Simulation summary

Task: estimate the GGA-PBEsol result for Ru5Ir [Amm2, orthorhombic] (on the lattice of Fe5Ir).
Answer: average distance from each atom to its closest neighbor 2.449 Å and ⟨d_NN⟩ (Ru site, 12-fold coordination) 2.478 Å

Task: estimate the GGA-PBEsol result for Ag2CdSiS3Te [Pc].
Answer: E_form -0.35 eV/atom

Q: What does PET-OMat-S (machine-learned potential) give for Ti4Si5Ge3 [Cm]?
A: The E_form is -0.48 eV/atom.

Task: estimate the vdW-DF3-opt1 result for ordered Sc3Sb2Se0.5S0.5 [C2, monoclinic].
Answer: DOS within ~0.4 eV of E_F 0.430 states/eV per atom

Q: What does HSE give for Mg2PN3 [Cmc21] (+2.4% uniaxial strain along [010], other dimensions held)?
A: The theoretical direct gap E_g,dir is 5.715 eV, the elastic strain energy is 5.466 meV per atom and the σ_uniaxial (tensile > 0) is 6.931 GPa.

Q: What does SCAN+rVV10 give for V6MoFe [Pm-3, cubic]?
A: The average volume per atom is 13.0 Å³/atom.

Q: What does r²SCAN give for Mo2RhNi [Pmmn, orthorhombic] (+1.5% biaxial strain in the (001) plane)?
A: The average volume per atom is 14.0 Å³/atom.

Q: What does PET-OMAD-S (machine-learned potential) give for CsKInBi [R3m]?
A: The bulk modulus B is 9 GPa.

Q: What does HSE06+D3(BJ) give for C18H8N4Te2 [C2/m, monoclinic] (-1% biaxial strain in the (001) plane)?
A: The DOS within ~0.4 eV of E_F is 0.064 states/eV per atom.

Q: What does HSE give for vacancy-ordered double perovskite Cs2TeBr6 [Fm-3m] (+0.75% uniaxial strain along [001])?
A: The theoretical electronic band gap is 2.81 eV.
When unstrained Cs2TeBr6 (Fm-3m) is measured, the optical gap is 1.9 eV (powder, absorption edge).

Task: estimate the r²SCAN+D3(BJ) result for CaTe [R-3m].
Answer: average volume per atom 42.9 Å³/atom
Experiment gives CaTe (Fm-3m) a volume of 31.93 Å³/atom (diffraction).

Q: What does MACE-MPA-0 (machine-learned potential) give for PtFe15 [Pm-3m] (+0.5% uniaxial strain along [001])?
A: The elastic strain energy is 0.130 meV per atom and the σ_uniaxial (tensile > 0) is 0.669 GPa.

Q: What does TM give for TiAl3-type VPt3 (no spin) (remark: doubtful: it includes the strain energy of another functional's geometry)?
A: The ΔE with respect to the FM-initialized state is 16.15 meV per V atom.

Task: estimate the DFT-LDA result for YVNi4 [F-43m, cubic] (remark: not the ground state).
Answer: net spin moment 0.36 μ_B/atom

Q: What does SevenNet-l3i5 (machine-learned potential) give for Rb3CrTe4 [I-43m, cubic]?
A: The C11 is 11.37 GPa, the C12 is 8.13 GPa and the C44 is -3.62 GPa.

Q: What does r²SCAN give for SrLaCu2Sn12 [I4/mmm, tetragonal]?
A: The DOS within ~0.4 eV of E_F is 0.464 states/eV per atom.